Calculated properties

CaSiTeO6 in #163 by r2SCAN shifted to the HSE06 gap → n(0) 1.78, ion-clamped dielectric constant 3.17, refractive index at 589 nm 1.80, static electronic birefringence 0.074, birefringence value (Δn) at λ = 589 nm 0.079, Abbe no. 55
Ag2CuBrCl2 in #36 by r2SCAN+rVV10 shifted to the HSE06 gap → n(0) 2.11, ion-clamped dielectric constant 4.47, refractive index at 589 nm 2.24, static electronic birefringence 0.164, birefringence value (Δn) at λ = 589 nm 0.208, direct absorption edge (α = 1 μm⁻¹) 2.45 eV
AmSb3O9 in #63 by r2SCAN shifted to the HSE06 gap → n(0) 1.90, ion-clamped dielectric constant 3.59, refractive index at 589 nm 1.93, static electronic birefringence 0.089, birefringence value (Δn) at λ = 589 nm 0.101, Abbe no. 30
Cs2RbNp3O12 in #166 by r2SCAN shifted to the HSE06 gap + spin-orbit coupling → n(0) 2.05, ion-clamped dielectric constant 4.18, refractive index at 589 nm 2.18, static electronic birefringence 0.137, birefringence value (Δn) at λ = 589 nm 0.266, direct absorption edge (α = 1 μm⁻¹) 2.59 eV
K3PS4 in #62 by r2SCAN+rVV10 shifted to the HSE06 gap → n(0) 1.94, ion-clamped dielectric constant 3.75, refractive index at 589 nm 2.00, static electronic birefringence 0.013, birefringence value (Δn) at λ = 589 nm 0.017, Abbe no. 23
Ca2SnGeN4 in #31 by r2SCAN shifted to the HSE06 gap → n(0) 2.27, ion-clamped dielectric constant 5.15, refractive index at 589 nm 2.42, static electronic birefringence 0.130, birefringence value (Δn) at λ = 589 nm 0.199, direct absorption edge (α = 1 μm⁻¹) 2.40 eV
LiAgCaBr4 in #74 by r2SCAN+rVV10 shifted to the HSE06 gap → n(0) 1.84, ion-clamped dielectric constant 3.40, refractive index at 589 nm 1.88, static electronic birefringence 0.050, birefringence value (Δn) at λ = 589 nm 0.055, Abbe no. 30
C4H10N2O in #14 by r2SCAN+rVV10 shifted to the HSE06 gap → n(0) 1.60, ion-clamped dielectric constant 2.55, refractive index at 589 nm 1.61, static electronic birefringence 0.102, birefringence value (Δn) at λ = 589 nm 0.107, Abbe no. 60
FeSnF4 in P21/c by r2SCAN+U shifted to the HSE06 gap → n(0) 1.81, ion-clamped dielectric constant 3.27, refractive index at 589 nm 1.86, static electronic birefringence 0.007, birefringence value (Δn) at λ = 589 nm 0.007, Abbe no. 22
C20H32O2Si4 in #2 by r2SCAN+rVV10 shifted to the HSE06 gap → n(0) 1.68, ion-clamped dielectric constant 2.81, refractive index at 589 nm 1.71, static electronic birefringence 0.203, birefringence value (Δn) at λ = 589 nm 0.231, Abbe no. 30
Cu6TaNbTe8 in P-4m2 by r2SCAN+rVV10 shifted to the HSE06 gap → n(0) 3.11, ion-clamped dielectric constant 9.67, refractive index at 589 nm 3.95, static electronic birefringence 0.000, birefringence value (Δn) at λ = 589 nm 0.003, direct absorption edge (α = 1 μm⁻¹) 2.14 eV
SnW(PO4)2 in #12 by r2SCAN+U shifted to the HSE06 gap → n(0) 1.97, ion-clamped dielectric constant 3.88, refractive index at 589 nm 2.04, static electronic birefringence 0.090, birefringence value (Δn) at λ = 589 nm 0.113, direct absorption edge (α = 1 μm⁻¹) 3.25 eV
FrCuCl3 in C2/c by r2SCAN+rVV10 shifted to the HSE06 gap → n(0) 1.83, ion-clamped dielectric constant 3.34, refractive index at 589 nm 1.89, static electronic birefringence 0.118, birefringence value (Δn) at λ = 589 nm 0.154, direct absorption edge (α = 1 μm⁻¹) 2.73 eV
Pb2US4Br in C2/m by r2SCAN+rVV10 shifted to the HSE06 gap → n(0) 2.79, ion-clamped dielectric constant 7.76, refractive index at 589 nm 3.13, static electronic birefringence 0.414, birefringence value (Δn) at λ = 589 nm 0.602, direct absorption edge (α = 1 μm⁻¹) 2.27 eV
Na2Ba3Cr4F20 in #14 by r2SCAN+U shifted to the HSE06 gap → n(0) 1.52, ion-clamped dielectric constant 2.30, refractive index at 589 nm 1.53, static electronic birefringence 0.011, birefringence value (Δn) at λ = 589 nm 0.011, Abbe no. 73
C17H14ClN3O4 in #15 by r2SCAN+rVV10 shifted to the HSE06 gap → n(0) 1.84, ion-clamped dielectric constant 3.39, refractive index at 589 nm 1.91, static electronic birefringence 0.492, birefringence value (Δn) at λ = 589 nm 0.585, Abbe no. 15
Rb3CeF6 in #225 by r2SCAN+U shifted to the HSE06 gap → n(0) 1.41, ion-clamped dielectric constant 1.98, refractive index at 589 nm 1.42, Abbe no. 75, direct absorption edge (α = 1 μm⁻¹) 5.33 eV, calculated onset–gap separation (E_onset − E_gap) 2.56 eV
CsPdI2Br6 in #5 by r2SCAN+rVV10 shifted to the HSE06 gap → n(0) 2.32, ion-clamped dielectric constant 5.37, refractive index at 589 nm 2.53, static electronic birefringence 0.506, birefringence value (Δn) at λ = 589 nm 0.732, direct absorption edge (α = 1 μm⁻¹) 1.34 eV
C10H12N2O in P-1 by r2SCAN+rVV10 shifted to the HSE06 gap → n(0) 1.82, ion-clamped dielectric constant 3.30, refractive index at 589 nm 1.90, static electronic birefringence 0.625, birefringence value (Δn) at λ = 589 nm 0.781, direct absorption edge (α = 1 μm⁻¹) 3.78 eV
RbNaAl2Br8 in #148 by r2SCAN+rVV10 shifted to the HSE06 gap → n(0) 1.74, ion-clamped dielectric constant 3.04, refractive index at 589 nm 1.77, static electronic birefringence 0.008, birefringence value (Δn) at λ = 589 nm 0.009, Abbe no. 37
Ba2Cd2O2TeSe in #156 by r2SCAN+rVV10 shifted to the HSE06 gap → n(0) 2.29, ion-clamped dielectric constant 5.23, refractive index at 589 nm 2.44, static electronic birefringence 0.150, birefringence value (Δn) at λ = 589 nm 0.201, direct absorption edge (α = 1 μm⁻¹) 2.75 eV
BaSrSiSe4 in P21/m by r2SCAN+rVV10 shifted to the HSE06 gap → n(0) 2.30, ion-clamped dielectric constant 5.29, refractive index at 589 nm 2.41, static electronic birefringence 0.044, birefringence value (Δn) at λ = 589 nm 0.050, Abbe no. 16
Rb6AtCl5 in #12 by r2SCAN shifted to the HSE06 gap + spin-orbit coupling → n(0) 1.60, ion-clamped dielectric constant 2.57, refractive index at 589 nm 1.63, static electronic birefringence 0.002, birefringence value (Δn) at λ = 589 nm 0.002, Abbe no. 34
C6H12Cl4N2O2Sn in #2 by r2SCAN+rVV10 shifted to the HSE06 gap → n(0) 1.69, ion-clamped dielectric constant 2.84, refractive index at 589 nm 1.71, static electronic birefringence 0.096, birefringence value (Δn) at λ = 589 nm 0.106, Abbe no. 41
In2(HPO3)3 in #176 by r2SCAN shifted to the HSE06 gap → n(0) 1.59, ion-clamped dielectric constant 2.53, refractive index at 589 nm 1.61, static electronic birefringence 0.022, birefringence value (Δn) at λ = 589 nm 0.022, Abbe no. 61
C8H16CoO12 in #2 by r2SCAN+U+rVV10 shifted to the HSE06 gap → n(0) 1.70, ion-clamped dielectric constant 2.88, refractive index at 589 nm 1.76, static electronic birefringence 0.276, birefringence value (Δn) at λ = 589 nm 0.331, Abbe no. 11
CsScGeSe3 in #11 by r2SCAN+rVV10 shifted to the HSE06 gap → n(0) 2.70, ion-clamped dielectric constant 7.29, refractive index at 589 nm 3.33, static electronic birefringence 0.505, birefringence value (Δn) at λ = 589 nm 1.623, direct absorption edge (α = 1 μm⁻¹) 1.66 eV
RbK2Al3F12 in R-3m by r2SCAN shifted to the HSE06 gap → n(0) 1.37, ion-clamped dielectric constant 1.89, refractive index at 589 nm 1.38, static electronic birefringence 0.002, birefringence value (Δn) at λ = 589 nm 0.002, Abbe no. 130
V6O7F5 in #1 by r2SCAN+U shifted to the HSE06 gap → n(0) 2.30, ion-clamped dielectric constant 5.30, refractive index at 589 nm 2.85, static electronic birefringence 0.373, birefringence value (Δn) at λ = 589 nm 1.288, direct absorption edge (α = 1 μm⁻¹) 1.93 eV
3R-WSe2 by r2SCAN shifted to the HSE06 gap + spin-orbit coupling → n(0) 3.45, ion-clamped dielectric constant 11.9, refractive index at 589 nm 4.09, static electronic birefringence 0.691, birefringence value (Δn) at λ = 589 nm 1.214, direct absorption edge (α = 1 μm⁻¹) 1.73 eV; vs experimental value: WSe2 (P63/mmc): refractive index 4.5; WSe2 (layered, uniaxial, P63/mmc): size of the birefringence 1.34 (at 1550 nm, optically negative, spectroscopic ellipsometry)
LuBiCl6 in #5 by r2SCAN shifted to the HSE06 gap + spin-orbit coupling → n(0) 1.95, ion-clamped dielectric constant 3.80, refractive index at 589 nm 2.02, static electronic birefringence 0.071, birefringence value (Δn) at λ = 589 nm 0.081, Abbe no. 17
BaNd2Ti3O10 in Cmcm by r2SCAN shifted to the HSE06 gap → n(0) 2.15, ion-clamped dielectric constant 4.60, refractive index at 589 nm 2.21, static electronic birefringence 0.034, birefringence value (Δn) at λ = 589 nm 0.033, Abbe no. 26